Calculated properties

According to PBEsol, titanium vanadium silicide (TiVSi4) (F222) has a lattice constant a of 4.653 Å, a b lattice parameter of 8.042 Å, a cell parameter along the c axis of 8.390 Å, a ρ of 4.467 g/cm3, an average nearest-neighbor distance of 2.482 Å and a closest atom–atom distance of 2.474 Å.

According to HSE06, a (110)-oriented surface of tin titanium oxide (SnTiO4) (I4_1md) (9.5 Å film) has an ionization energy of 8.93 eV.

At the LDA level, MoGeSi (I4mm) shows a compression modulus of 204 GPa.

At the RPBE level, a (010)-oriented ordered Sn0.25Si0.75 surface (Fmm2) (4.8 Å film, hydrogen-capped) shows a theoretical smallest valence-to-conduction band gap at the same k-point of 2.061 eV.

At the PBEsol level, a (100)-oriented surface of zirconium platinum germanide (ZrPtGe2) (Pmn2_1) (8.2 Å film) shows a D(E) averaged from about 0.2 eV below to about 0.2 eV above EF of 0.531 states/eV per atom.

According to r²SCAN, a (100)-oriented 2H AlCu3 martensite surface (4.2 Å film) has a D(E) averaged from about 0.2 eV below to about 0.2 eV above EF of 0.414 states/eV per atom.

At the MACE-MPA-0 (machine-learned potential) level, a neutral Al vacancy (V_Al) (site 4 of 4) in indium gallium aluminum nitride (InGaAl4N6) (Cm) (36-atom cell, from the pure elements) shows a formation energy E_f of 8.17 eV.

At the PET-OMAD-S (machine-learned potential) level, Hf4CN3 (Pm-3m) shows a highest Γ-point phonon frequency of the simulation cell of 586.8 cm^-1 and an excess enthalpy over a mechanical mixture of Fm-3m HfC and Fm-3m HfN of -51.66 meV atom⁻¹.

According to PBE, the (001) surface of rock-salt SnSe (Fm-3m) (12.0 Å film) has a conduction band minimum below the vacuum level of 3.44 eV. Measurements on SnSe (orthorhombic (GeS-type, Pnma)) find an electron affinity of 4.03 eV ((100) face, photoemission plus optical absorption).

At the PBE0 level, a substitutional S impurity at the Cl site (S_Cl) in cesium titanium chloride (Cs2TiCl6) (Fm-3m) (1 in 24) shows a theoretical HOMO-LUMO gap of 2.242 eV, a total magnetic moment per cell of 1 Bohr magnetons and a highest spin moment of any atom of 0.512 Bohr magnetons.

According to PBEsol, a substitutional Cu impurity at the Ru site (Cu_Ru) in lanthanum ruthenium silicide (LaRuSi) (P4/nmm) (1 in 8) has a D(E) averaged from about 0.4 eV below to about 0.4 eV above EF of 0.648 states/eV per atom.

According to vdW-DF-cx, a (100)-oriented surface of titanium niobium oxide (TiNbO4) (Cmmm) (6.6 Å film) has a workfunction of 4.82 eV.

According to LDA, a (100)-oriented surface of rubidium platinum sulfide (Rb2PtS2) (Immm) (7.4 Å film) has a workfunction of 3.14 eV.

According to PBE, lead titanium oxide (PbTiO3) (R3m) has an orientationally averaged electronic relative permittivity εr,∞ of 7.185, a mean long-wavelength refractive index of 2.681 and an extraordinary minus ordinary refractive index of -0.206. When PbTiO3 (P4mm) is measured, the electronic permittivity is 6.25. When PbTiO3 (tetragonal, P4mm) is measured, the refractive index is 2.75 (at 589 nm).

At the PBEsol level, a (100)-oriented intermetallic YVAl6 surface (I4mm) (6.0 Å film) shows a specific surface energy of 1.52 J/m2.

According to r²SCAN, Ga3AlAs3Sb (Amm2) has a lattice constant a of 4.095 Å, a b lattice parameter of 8.189 Å and a cell parameter along the c axis of 11.57 Å.

According to PBEsol, a (11-20)-oriented ordered InAs0.6Sb0.4 surface (R3m) (4.4 Å film) has a specific surface energy of 0.39 J/m2.

According to LDA, orthorhombic MoB has a D(E) averaged from about 0.4 eV below to about 0.4 eV above EF of 0.427 states/eV per atom.

At the r2SCAN+D3(BJ) level, W3S3TeSe2 (Cm) shows a ΔEf of -0.68 eV per atom.

At the PBE level, a neutral Sn vacancy in beta-Sn3N4 (P63/m) (28-atom cell) shows a total magnetic moment per cell of 4 Bohr magnetons.

At the PBE level, a (010)-oriented Nb2TaCN2 surface (Imm2) (6.6 Å film) shows an average nearest-neighbor distance of 2.143 Å, a film thickness (nucleus to nucleus) of 4.740 Å and a closest atom–atom distance of 2.033 Å.

At the PBEsol level, a neutral Li interstitial defect (Li_i) in Ge2Si3C3Sn2 (P3m1) (30-atom cell) shows a largest displacement of a host atom of 0.126 Å.

According to MS2, Al2AsP (P-4m2) has an excess enthalpy over a mechanical mixture of F-43m AlP and F-43m AlAs of 8.116 meV atom⁻¹.

At the RPBE level, a substitutional O impurity at the N site (O_N) in willemite-II Si3N4 (1 in 16) (remark: doubtful: it includes the strain energy of another functional's geometry) shows a substitutional energy of 1.18 eV.

At the MACE-MPA-0 (machine-learned potential) level, the (001) surface of NiH (Fm-3m) (9.3 Å film) shows a specific surface energy of 2.55 J/m2.

According to LDA, a freestanding sheet of rhombohedral Bi2Se3 (R-3m) (2 layers) has a cleavage energy of 0.29 J/m2.

According to RPBE, ReWS3Se (P3m1) has a D(E) averaged from about 0.4 eV below to about 0.4 eV above EF of 0.367 states/eV per atom.

According to HSEsol, KSnAs (P63mc) has a theoretical band-gap energy of 0.80 eV. Experiment gives it an optical gap of 0.65 eV (from a Tauc plot for an indirect gap, at an unstated temperature, by diffuse reflectance).

According to MACE-MPA-0 (machine-learned potential), a neutral O vacancy (next to 2 Zr) in Pb2ZrTiO6 (Pm) (30-atom cell, from the pure elements) (remark: doubtful: it relaxed to a cell whose proportions differ from the given one's by over 8%) has a formation energy E_f of 5.34 eV.

According to PBEsol, a (010)-oriented ordered NiGe0.5Si0.5 surface (P2_1/m) (6.7 Å film) has a workfunction of 4.74 eV.

At the SevenNet-0 (machine-learned potential) level, Na3Ag2F5 (Immm) (remark: without LO-TO splitting) shows a highest Γ-point phonon frequency of 266 cm^-1.

According to PBE, a freestanding sheet of Sn2HfTe2S3Se (remark: doubtful) has a workfunction of 5.33 eV.